DFT results

rock-salt cadmium(II) sulfide [Fm-3m, No. 225]
functional: GW (G₀W₀@r2SCAN)
calculated direct gap E<sub>g</sub>,dir: 2.758 eV
experiment: CdS (greenockite, P63mc): band gap 2.4 eV

InTe [Fm-3m], -2% uniaxial strain along [111]
functional: DFT-r2SCAN
cell parameter a: 6.217 angstrom
density: 6.703 g/cm³
mean nearest-neighbour distance: 3.109 angstrom
shortest In–X distance (X in the first shell): 3.109 angstrom
maximum first-shell bond length around indium: 3.109 angstrom
mean strain normal to the load axis: 0.714 %
experiment: unstrained InTe (Fm-3m): a = 6.177 Å (298 K); unstrained InTe (tetragonal, I4/mcm): density 6.29 g/cm³